{"formula": "CoPd3", "sg": "I4/mmm, #139", "expt.": "CoPd3 (alloy, Fm-3m): saturation moment per atom 0.85 μB (magnetic induction)", "xc": "DFT (r2SCAN)", "net moment [μB per atom]": 0.73}
{"formula": "Co2MnNiB2", "sg": "Fmm2", "case": "+1.5% shear strain between [001] and [100]", "xc": "DFT-PBEsol", "net moment [μB per atom]": 0.77}